Sr₂ZrSnO₆ (space group Fm-3m, cubic) by MACE-MPA-0+D3(BJ) (machine-learned potential) => ΔH_f -2.98 eV per atom
Rb₂CaH₄ (space group I4/mmm, tetragonal) by GGA-PBEsol => volume 20.5 Å3/atom [measured: volume = 21.57 Å³/atom (diffraction)]
HfSn₂Se₆, freestanding sheet, +0.75% biaxial strain in its plane by GGA-PBEsol => calculated electronic band gap 0.29 eV
CuZnO₂ (space group P-6m2, hexagonal) by HSE (remark: doubtful) => net magnetic moment μ 0.07 μ_B/atom
Sn₂GeSiSe₈ (space group Cmm2, orthorhombic) by DFT-LDA => ΔH_f -0.06 eV per atom
Cd₂HgZnS₄ (space group P3m1, trigonal), -2% uniaxial strain along [11-20] by SevenNet-l3i5 (machine-learned potential) => strain energy E_s 1.357 meV/atom, uniaxial stress (tension positive) -0.875 GPa
In2AlP2As (space group P3m1) by PBE+D4 => minimum optical phonon frequency ω_min at the Γ point (imaginary modes negative) 43.33 cm^-1
AuAg₂CuIn₁₂ (space group Pmm2, orthorhombic), -0.8% biaxial strain in the (100) plane by r²SCAN (remark: doubtful) => strain energy E_s 0.716 meV/atom
In₃PAsSb (space group P3m1, trigonal) by MS2 (remark: doubtful: it includes the strain energy of another functional's geometry) => ΔH_f -0.16 eV per atom
Ga₂AlSb₃ (space group P3m1, trigonal), +1% biaxial strain in the (10-10) plane by GGA-PBEsol (remark: without LO-TO splitting) => top zone-centre optical mode 317 cm^-1
GaAlP₂ (space group P3m1, trigonal), +1.2% biaxial strain in the (11-20) plane by GGA-PBEsol => harmonic average of the effective mass of holes over crystal directions 0.292 m₀
AuCuSn₂ (space group R3, rhombohedral), -1% biaxial strain in the (0001) plane by r²SCAN => volume 20.6 Å3/atom
ferroelectric orthorhombic hafnium(IV) oxide by HSE06@PBE => calculated minimum vertical band gap 6.646 eV [measured: HfO2 (phase not stated): smallest direct gap = 5.9 eV]
Cr₂VO₅ (space group Cmcm, orthorhombic) by PBE+U => lattice parameter a 3.850 angstrom, lattice parameter b 9.705 angstrom, unit-cell parameter c 9.838 angstrom
Hf₃TiAl₂C₂ (space group P-3m1, trigonal), +1.5% biaxial strain in the (0001) plane, other dimensions held by GGA-PBEsol => N(E) within ~0.4 eV of E_F 0.338 states/eV per atom, strain energy E_s 7.907 meV/atom, mean in-plane stress (negative in compression) 5.287 GPa
BaCaAl7Ga (space group P2), -1% biaxial strain in the (010) plane by GGA-PBE => volume 22.3 Å3/atom